DFT results

Calculations on GdNb₂Al₄ (space group #139) with DFT (r2SCAN) yield a calculated band gap of 0.00 eV. Calculations on Gd₃S₂F₄ (space group #139) (-3% uniaxial strain along [001]) with HSEsol yield a calculated band gap of 0.00 eV. Calculations on CuAgC4N6 (space group Amm2) (+1% biaxial strain in the (001) plane) with DFT-LDA yield a calculated band gap of 2.34 eV. With PBEsol+DMFT, we obtain for Ir₂Ni (space group #65) a calculated band gap of 0.00 eV. With WC, we obtain for Ag₂LiSbSe₄ (space group #121) a calculated band gap of 0.00 eV. With DFT (PBEsol), we obtain for TbMnSb₂ (space group #129) (-1.2% biaxial strain in the (001) plane) a calculated band gap of 0.00 eV. Experimentally, C22F14 (P21/c) has an optical gap of 1.78 eV (film, spectroscopic ellipsometry). With DD-r2SCANH, we obtain for C₂₂F₁₄ (space group #12) (at 4 GPa) a calculated band gap of 3.86 eV. With hybrid DFT (HSE06), we obtain for YWN3 (space group Pmc21) a calculated band gap of 2.45 eV.